Computed values

Hf3NbC2N2 [R-3m], (0001) surface, ending in N over Hf / DFT-r2SCAN / work function Φ: 7.77 eV
Ta5TiC3(001) surface [No. 12], half a plane of C termination above Ta, Ta2C and Ta / DFT-r2SCAN / work function Φ: 4.70 eV
Ba2F5 [Ibam], (011) surface, ending in half a plane of F over Ba / DFT-r2SCAN / work function Φ: 6.47 eV
Co2CaSi2(001) surface [No. 139], half a plane of Ca termination above Si / DFT-r2SCAN / work function Φ: 1.93 eV
simple cubic Bi [Pm-3m], (111) surface, ending in half a plane of Bi over Bi / r²SCAN+rVV10 / work function Φ: 4.21 eV; vs measured: Bi (R-3m): work function = 4.23 eV (single crystal, (111) face, two-photon photoemission)
InAgCuY(100) surface [No. 216], half a plane of CuAg termination above YIn / DFT-r2SCAN / work function Φ: 3.93 eV
Ni2BiSr5O10(001) surface [No. 139], O termination above O and 2 Sr / DFT-r2SCAN / work function Φ: 3.47 eV
Pd2Be [I4/mmm], (101) surface, ending in Pd over Be / DFT-r2SCAN / work function Φ: 4.39 eV
Zn7Nb6(10-11) surface [No. 166], half a plane of Nb termination above Nb and Zn / DFT-r2SCAN / work function Φ: 3.93 eV
MgGa5O8 [F-43m], (310) surface, ending in Ga2O4 over 2 O / DFT-r2SCAN / work function Φ: 3.64 eV
distrontium rhodate (Sr2RhO4) [No. 139], (101) slab, Sr termination above O / DFT-r2SCAN / work function Φ: 2.05 eV
L21 Ni2MgSb(100) surface, MgSb termination above 2 Ni / DFT-r2SCAN / work function Φ: 3.53 eV